Computed values

LiPd3H2 [No. 65] by DFT-r2SCAN -> magnetic moment per atom 0.00 μB per atom
Ta2Sn [No. 62] by DFT-r2SCAN -> magnetic moment per atom 0.00 μB per atom
Tl4BSe2SCl [No. 8] by DFT-r2SCAN -> magnetic moment per atom 0.00 μB per atom
TlGe3TeI5 [No. 156] by optB86b-vdW -> magnetic moment per atom 0.00 μB per atom
TbPd2P2 [No. 139] by DFT-r2SCAN (remark: 4f moments left out) -> magnetic moment per atom 0.00 μB per atom [experiment: saturation moment per atom = 1.8 μB (single crystal, in a saturating field, 2 K, extraction magnetometry)]
Tl2IBr [No. 194] by r2SCAN+rVV10 -> magnetic moment per atom 0.00 μB per atom
Lu2CBr2 [No. 166] by r2SCAN+D4 -> magnetic moment per atom 0.00 μB per atom
Sc2OsAg [Fm-3m] by DFT-r2SCAN -> magnetic moment per atom 0.00 μB per atom
Th2GeAs [No. 166] by DFT-r2SCAN -> magnetic moment per atom 0.00 μB per atom
Th3IrC [No. 63] by DFT-r2SCAN -> magnetic moment per atom 0.00 μB per atom
cinnabar mercury telluride [No. 152] by r2SCAN+rVV10 -> magnetic moment per atom 0.00 μB per atom
Na2UTe2O10 [No. 12] by DFT-r2SCAN -> magnetic moment per atom 0.00 μB per atom
ZnIn2ZrS4 [No. 10] by r2SCAN+rVV10 -> magnetic moment per atom 0.00 μB per atom
Ti3Mo2Ga3H [No. 193] by DFT-r2SCAN (remark: the magnetic order is undecided) -> magnetic moment per atom 0.06 μB per atom
Ba8HfSn7O24 [No. 123] by DFT-r2SCAN -> magnetic moment per atom 0.00 μB per atom
MgCu2-type YNi2 by DFT-r2SCAN -> magnetic moment per atom 0.00 μB per atom
NaCl-type terbium monosulfide by DFT-r2SCAN (remark: 4f moments left out) -> magnetic moment per atom 0.00 μB per atom
Ca2PtO4 [No. 65] by DFT-r2SCAN -> magnetic moment per atom 0.00 μB per atom
Mg3ZnTa2O9 [No. 158] by r2SCAN+rVV10 -> magnetic moment per atom 0.00 μB per atom
(NO2)AgF4 [No. 2] by r2SCAN+rVV10 -> magnetic moment per atom 0.00 μB per atom
YZnAl [No. 186] by DFT-r2SCAN -> magnetic moment per atom 0.00 μB per atom
Li4NH [P3m1] by DFT-r2SCAN -> magnetic moment per atom 0.00 μB per atom
strontium plumbate (SrPbO3) [No. 148] by DFT-HSE06 -> magnetic moment per atom 0.00 μB per atom
bismuth telluride (Bi2Te3) [No. 160] by HSE06+D3 -> magnetic moment per atom 0.00 μB per atom